{"formula": "NiPdCo2", "sg": "Cmmm", "xc": "MACE-MPA-0 (machine-learned potential)", "lowest ω_opt(Γ) (< 0 if imaginary) [1/cm]": 60.04}
{"formula": "Ga5P2As3", "sg": "R3m", "xc": "DFT (PBE)", "theoretical E_g (direct) [eV]": 0.471, "experiment": "GaAs0.6P0.4 (alloy, F-43m): band gap 1.91 eV (300 K)"}
{"formula": "InAg", "sg": "P-6m2", "case": "uniaxial [11-20] strain of +1%", "xc": "DFT (PBEsol)", "DOS within ~0.2 eV of E_F [states/eV per atom]": 0.288, "energy relative to the unstrained structure [meV atom⁻¹]": 0.347, "uniaxial stress (+ tensile, − compressive) [GPa]": 0.513}
{"formula": "W2NbTa", "sg": "C2/m", "xc": "DFT (PBEsol)", "volume per atom [Å^3/atom]": 16.5}
{"formula": "WS2", "sg": "P6_3/mmc", "case": "ε_biax = +2.4% in the (0001) plane", "xc": "PET-OMat-S+D3(BJ) (machine-learned potential)", "remark": "without LO-TO splitting", "highest Γ-point phonon frequency [1/cm]": 428, "experiment": "unstrained WS2 (P63/mmc): highest zone-centre phonon 438.3 cm⁻¹ (powder, 300 K, infrared reflectance)"}
{"formula": "PbSnO2", "case": "sheet, +0.75% uniaxial strain along a shortest lattice vector", "xc": "DFT (LDA)", "remark": "doubtful", "ionization potential (IP) [eV]": 5.74}
{"formula": "V3HfN4", "sg": "P4/mmm", "xc": "DFT (PBEsol)", "DOS within ~0.2 eV of E_F [states/eV per atom]": 0.811}
{"formula": "PbGe2Se3", "sg": "P-3m1", "xc": "DFT (PBE)", "Hill shear modulus [GPa]": 37.03, "Hill-averaged Young's modulus [GPa]": 89.73, "elastic stiffness constant C11 [GPa]": 96.91, "elastic stiffness constant C12 [GPa]": 20.40, "elastic stiffness constant C13 [GPa]": 35.95, "elastic stiffness constant C33 [GPa]": 88.53}
{"formula": "CuNb", "sg": "P6_3/mmc", "xc": "DFT (PBE)", "remark": "doubtful: it includes the strain energy of another functional's geometry", "formation energy from the elements [eV per atom]": 0.60}
{"formula": "MoNbS4", "sg": "Cmmm", "xc": "PET-OMAD-S (machine-learned potential)", "formation energy from the elements [eV per atom]": -0.77}
{"formula": "TaInO4", "sg": "Cmmm", "case": "ε_biax = -2% in the (100) plane", "xc": "PBE0@PBE", "theoretical E_gap [eV]": 5.00}
{"formula": "FeHgBa2S4", "sg": "P4/mmm", "xc": "DFT (PBE)", "magnetization M [Bohr magnetons per atom]": 0.40}
{"formula": "VS2", "sg": "Pnnm", "xc": "DFT (LDA)", "remark": "doubtful: it includes the strain energy of another functional's geometry", "energy per atom referenced to the P42/mnm structure [meV atom⁻¹]": -39.73}
{"formula": "Al2GaPAs2", "sg": "P3m1", "xc": "GW (G0W0@PBE)", "theoretical E_gap [eV]": 1.83}
{"formula": "VGaCu2Se4", "sg": "I-4", "case": "at the lattice parameters of Cu2GaAlSe4", "xc": "PBE+U", "magnetization M [Bohr magnetons per atom]": 0.25}
{"formula": "SbSBr", "sg": "Pnma", "xc": "r²SCAN+D3(BJ)", "theoretical E_g (direct) [eV]": 2.099, "experiment": "band gap 2.2 eV (single crystal, photoconductivity spectrum)"}